Calculated properties

When orthorhombic RbCd₂F₅ (Immm, orthorhombic) is calculated with hybrid DFT (HSE06), the calculated smallest direct gap is 5.86 eV and the calculated SOC-corrected band gap is 5.52 eV.
When KNaAl2Br8 (R-3) is calculated with hybrid DFT (HSE06), the calculated smallest direct gap is 5.54 eV, the calculated SOC-corrected band gap is 5.39 eV and the calculated smallest direct gap including spin–orbit coupling (SOC) is 5.39 eV.
We ran hybrid DFT (HSE06) on C8H24Cl2N4 (P21/c) and found that its calculated smallest direct gap is 6.78 eV and its calculated SOC-corrected band gap is 6.77 eV.
When triclinic C₉H₁₂OS₅ (P1̄, triclinic) is calculated with hybrid DFT (HSE06), the calculated smallest direct gap is 2.96 eV and the calculated SOC-corrected band gap is 2.96 eV.
We ran hybrid DFT (HSE06) on Sr2ZnInO5 (Cmc21) and found that its calculated smallest direct gap is 1.70 eV.
When orthorhombic RhSbTe (Pca2₁, orthorhombic) is calculated with hybrid DFT (HSE06), the calculated smallest direct gap is 0.89 eV, the calculated SOC-corrected band gap is 0.63 eV and the calculated smallest direct gap including spin–orbit coupling (SOC) is 0.83 eV.
When rhombohedral KLaSe₂ (R3̄m, rhombohedral) is calculated with r2SCAN+rVV10, the calculated smallest direct gap is 2.92 eV.
When C5H3Cl2HgI2N (C2/c) is calculated with hybrid DFT (HSE06), the calculated smallest direct gap is 3.43 eV, the calculated SOC-corrected band gap is 3.03 eV and the calculated smallest direct gap including spin–orbit coupling (SOC) is 3.30 eV.
We ran hybrid DFT (HSE06) on wurtzite-stannite Cu₂ZnGeS₄ (Pmn2₁, orthorhombic) and found that its calculated smallest direct gap is 1.78 eV and its calculated SOC-corrected band gap is 1.77 eV. When it is measured, the smallest direct gap is 2.38 eV (300 K, electrolyte electroreflectance) and the band gap is 2.04 eV (orthorhombic).
When Cu5MgO8 (F-43m) is calculated with hybrid DFT (HSE06), the calculated smallest direct gap is 2.37 eV.
When monoclinic InAtBr (Cm, monoclinic) is calculated with r2SCAN+rVV10, the calculated smallest direct gap is 2.60 eV, the calculated SOC-corrected band gap is 1.93 eV and the calculated smallest direct gap including spin–orbit coupling (SOC) is 2.21 eV.
We ran hybrid DFT (HSE06) on rhombohedral PaMnH₆ (R3̄m, rhombohedral) and found that its calculated smallest direct gap is 1.80 eV, its calculated SOC-corrected band gap is 1.28 eV and its calculated smallest direct gap including spin–orbit coupling (SOC) is 1.60 eV.
We ran hybrid DFT (HSE06) on monoclinic SrCr(AsO₄)₂ (C2/m, monoclinic) and found that its calculated smallest direct gap is 2.39 eV.
We ran hybrid DFT (HSE06) on cubic Sr₆Si₂NCl (Fm3̄m, cubic) and found that its calculated smallest direct gap is 0.47 eV, its calculated SOC-corrected band gap is 0.46 eV and its calculated smallest direct gap including spin–orbit coupling (SOC) is 0.46 eV.
We ran hybrid DFT (HSE06) on monoclinic Li₃Co₃MnO₈ (C2/m, monoclinic) and found that its calculated smallest direct gap is 3.09 eV.
When trigonal AlSnIrO₆ (P3̄1c, trigonal) is calculated with hybrid DFT (HSE06), the calculated smallest direct gap is 1.00 eV.
We ran hybrid DFT (HSE06) on Cs3(NH3)4F3 (I-43d) and found that its calculated smallest direct gap is 6.68 eV and its calculated SOC-corrected band gap is 6.67 eV.
We ran hybrid DFT (HSE06) on cubic LaAlF₆ (Fm3̄m, cubic) and found that its calculated smallest direct gap is 9.27 eV and its calculated SOC-corrected band gap is 9.23 eV.
When monoclinic LiYI₃ (P2₁/m, monoclinic) is calculated with hybrid DFT (HSE06), the calculated smallest direct gap is 0.92 eV and the calculated SOC-corrected band gap is 0.88 eV.
When SrMg2MnN4 (Pmn21) is calculated with hybrid DFT (HSE06), the calculated smallest direct gap is 1.42 eV.
When monoclinic Na₃Ni₂GaO₆ (C2/m, monoclinic) is calculated with hybrid DFT (HSE06), the calculated smallest direct gap is 2.45 eV.
When moganite (SiO₂) (C2/c, monoclinic) is calculated with hybrid DFT (HSE06), the calculated smallest direct gap is 7.96 eV and the calculated SOC-corrected band gap is 7.77 eV. Experiment gives SiO2 (P42/mnm) an optical gap of 8.75 eV (single crystal, 290 K, optical absorption threshold). Experiment gives SiO2 (amorphous, fused silica) a band gap of 9.0 eV (298 K).
When ZnMnAl4Se8 (C2) is calculated with DFT (r2SCAN), the calculated smallest direct gap is 2.62 eV.
We ran hybrid DFT (HSE06) on trigonal KNaPb₂As₂ (P3m1, trigonal) and found that its calculated smallest direct gap is 0.79 eV, its calculated SOC-corrected band gap is 0.32 eV and its calculated smallest direct gap including spin–orbit coupling (SOC) is 0.39 eV.